With PBEsol, we obtain for Al1 H4 Na1 [P42/nmc] an electron effective mass of 0.63 electron masses.
Calculations on InAlPAs [P3m1] (-0.5% biaxial strain in the (0001) plane) with PBEsol yield a volume of 23.9 Å³ per atom.
Calculations on Nb2Ti3W3N8 [P3m1] (+3% biaxial strain in the (0001) plane) with PBEsol yield a volume of 10.5 Å³ per atom.
Calculations on Co3 Fe2 Pd3 [P4mm] with PET-OMat-S (machine-learned potential) yield a volume of 12.9 Å³ per atom.
With PBEsol, we obtain for Hf1 O6 Si2 [C2] a static dielectric constant of 4.9.
Calculations on W5Ge3Si7 [Fmm2] (-2% uniaxial strain along [100]) with PET-MAD-S 1.6 (machine-learned potential) yield an energy relative to the unstrained cell of 7.539 meV/atom and a uniaxial stress, positive in tension of -8.888 GPa.
With PET-OMat-S (machine-learned potential), we obtain for Li3 Sb1 Te4 [Pm-3m] a formation energy of -0.30 eV per atom.
Calculations on Ga1 Hf1 O6 Ta1 [P42nm] (at a pressure of 7.5 GPa) with HSE06@PBE yield a calculated band gap of 4.39 eV.
Calculations on Cu5 Zn8 [I-43m] ((001) plane strained biaxially by +1%, remaining dimensions unchanged) with PET-OMat-S (machine-learned potential) yield an energy relative to the unstrained cell of 1.832 meV/atom and a mean in-plane stress, positive in tension of 2.182 GPa.
Calculations on Cr1 S4 V1 [P2/m] ((001) in-plane biaxial strain of -2%) with PBE+D3(BJ) yield a volume of 15.8 Å³ per atom.
Calculations on Hf2 Nb1 O10 Zr2 [R-3m] with AM05 (remark: doubtful: it includes the strain energy of another functional's geometry) yield a formation energy of -3.27 eV per atom.
With PET-OMat-S (machine-learned potential), we obtain for Ge1 N4 Si1 Zn2 [Pc] ([001] axis strained uniaxially by -0.5%) an energy relative to the unstrained cell of 0.211 meV/atom and a uniaxial stress, positive in tension of -1.221 GPa.
Calculations on TaTi3 [Fm-3m] with PBE yield an elastic constant C11 of 133.6 GPa, an elastic constant C12 of 119.4 GPa, an elastic constant C44 of 35.07 GPa and a Poisson's ratio (Hill average) of 0.428.
With PBEsol, we obtain for Cs2AgSbCl6 [P4/mmm] a lattice constant a of 5.263 Å, a lattice constant c of 10.88 Å, a density of 3.901 g/cm³ and a mean distance to the nearest neighbour of 2.790 Å.
With PET-OMat-S (machine-learned potential), we obtain for alpha-Mg2SiO4 ([100] axis strained uniaxially by -4.5%) a volume of 10.4 Å³ per atom. Experiment gives unstrained Mg2SiO4 (Pnma) a volume of 10.33 Å³/atom (298 K, diffraction).
Calculations on Nb1 O4 Zr1 [P-4m2] with SCAN yield a calculated band gap of 0.00 eV.
With PW91, we obtain for a sheet of Mo2SeS3 an electron affinity of 4.03 eV.
Calculations on Mo1 S8 W3 [P-6m2] ([1-100] axis strained uniaxially by -0.5%) with CHGNet 0.3.0+D3(BJ) (machine-learned potential) (remark: without LO-TO splitting) yield a highest zone-center phonon of 424 cm⁻¹.
Calculations on Co1 Fe1 Sn2 [P6/mmm] with PBEsol yield a density of states within about 0.4 eV of the Fermi level of 0.875 states/eV per atom, a spin polarisation near the Fermi level of -16.40 % and a largest spin moment on one atom of 1.800 μB.
Calculations on a 2D sheet of Se3 Te1 W2 (+3% in-plane uniaxial strain perpendicular to the shortest lattice vector, other dimensions fixed) with PBEsol yield a calculated band gap of 1.36 eV.
Calculations on Hf2V2Si3Ge [Pm] (+2.4% biaxial strain in the (001) plane) with revPBE yield a density of states within about 0.2 eV of the Fermi level of 0.604 states/eV per atom.
With PBEsol, we obtain for Ge1 O4 Si1 [Cmmm] ([010] axis strained uniaxially by +2%) (remark: without LO-TO splitting) a highest zone-center phonon of 851 cm⁻¹.
Calculations on Be3 O4 Zn1 [Amm2] with PET-OMAD-S+D3(BJ) (machine-learned potential) yield a volume of 8.2 Å³ per atom.
Calculations on Ca4ZnO5 [R-3m] with SevenNet-l3i5 (machine-learned potential) yield a formation energy of -2.60 eV per atom.